Simulation summary

## YAuSi (yttrium gold silicide) (P6_3mc, hexagonal)
r²SCAN results
theoretical band gap: 0.00 eV

## Cs2LuF5 (cesium lutetium fluoride) (Amm2, orthorhombic)
HSE results
theoretical band gap: 8.28 eV

## HgZn4Cl6 (mercury zinc chloride) (P222_1, orthorhombic)
r2SCAN+rVV10 results
theoretical band gap: 0.00 eV

## LaPS4 (I41/acd)
HSE results
theoretical band gap: 3.54 eV

## Rb2KH2(BH4) (P3m1)
evGW0 results
theoretical band gap: 6.41 eV

## NaSnTeI (Pmm2)
HSE06 with spin-orbit coupling results
theoretical band gap: 0.54 eV

## InTe (indium telluride) (P6_3/mmc, hexagonal)
HSE results
theoretical band gap: 0.92 eV
measured: InTe (P63/mmc): band gap = 1.8 eV (film, 2 layers, scanning tunnelling spectroscopy)

## Nb1 P1 Se1 (Immm, orthorhombic)
HSE results
theoretical band gap: 0.00 eV

## B1 La1 N2 (Cmc2_1, orthorhombic)
HSE results
theoretical band gap: 3.17 eV

## KNaBeH4 (potassium sodium beryllium hydride) (P6_3, hexagonal)
HSE results
theoretical band gap: 5.65 eV

## SrAl2As2 (strontium aluminum arsenide) (P6_3/mmc, hexagonal)
HSE results
theoretical band gap: 0.66 eV

## NdCo2Ru2B4 (neodymium cobalt ruthenium boride) (P-4, tetragonal)
r2SCAN+rVV10 results
remark: 4f levels left out
theoretical band gap: 0.00 eV

## Cl4 Ge1 (P-43m, cubic)
rev-vdW-DF2 results
theoretical band gap: 3.23 eV

## YAl3C3 (yttrium aluminum carbide) (R3m, rhombohedral)
HSE results
theoretical band gap: 1.25 eV

## NaHSe (P21/m)
HSE results
theoretical band gap: 3.57 eV

## NaAcSb2 (P21/m)
r2SCAN+rVV10 results
theoretical band gap: 0.00 eV